Within r²SCAN, Nd₂MnO₄ (I4/mmm) (cell parameters taken from Nd₂CuO₄) (remark: doubtful: a control may not isolate what it is meant to, or may not be quite as described) is found to have a theoretical energy band gap of 0.0 eV. BiSbSeTe₂ (R3m) was studied in B1WC, where its theoretical energy band gap equals 0.6 eV. C10H6Te2 (P-1) (at 0.5 GPa) was studied in HSE12, where its theoretical energy band gap equals 2.9 eV. epsilon-FeSi (P2₁3) (-4.5% (110) biaxial strain) was studied in HSEsol, where its theoretical energy band gap equals 1.3 eV. In experiments on unstrained FeSi (B20, P213), the band gap is 0.06 eV (approximate value). Within PBEsol+SOC, CsNaZn2P2 (P4mm) is found to have a theoretical energy band gap of 0.4 eV. Within HSE12s, WPt4Ag3 (I4/mmm) is found to have a theoretical energy band gap of 0.0 eV. ZrPtSi₃ (P2/m) (cell parameters taken from ZrNiSi₃) was studied in HSE06, where its theoretical energy band gap equals 0.0 eV. HfZrNi₂Ge₂ (Pmn2₁) was studied in vdW-DF3-opt1, where its theoretical energy band gap equals 0.0 eV. Within PBEsol, Cr₁₃CoIr₂ (P4/mmm) (cell parameters taken from Fe₁₃CoIr₂) (remark: doubtful) is found to have a theoretical energy band gap of 0.0 eV. Within PBE0, Cs₃InF₆ (Fm-3m) is found to have a theoretical energy band gap of 7.9 eV. Within HSE06, Ba2In2O5 (Ima2) (+1% uniaxial strain along [010]) is found to have a theoretical energy band gap of 2.2 eV. When Ba2In2O5 (Ima2) is measured, the optical gap is 2.94 eV (at an unstated temperature, by diffuse reflectance spectroscopy, on a polycrystal). Within B3LYP, InAl3As3Bi (Amm2) is found to have a theoretical energy band gap of 1.2 eV. PtAgCu₂Al₆ (P3m1) was studied in r2SCAN+rVV10, where its theoretical energy band gap equals 0.0 eV. Within PBEsol, Sc3IrRhGa (I4/mmm) (on the lattice of Sc3IrRhSn) is found to have a theoretical energy band gap of 0.0 eV. Within WC, AgGaS₂ (P3m1) (cell parameters taken from AgAlS₂) is found to have a theoretical energy band gap of 0.7 eV. In the lab, unstrained AgGaS2 (chalcopyrite, I-42d) shows a band gap of 2.6 eV (direct, approximate). Ti2Co3NiAl10 (Amm2) (+1.6% uniaxial strain along [010], other dimensions held) was studied in HSE06, where its theoretical energy band gap equals 0.0 eV.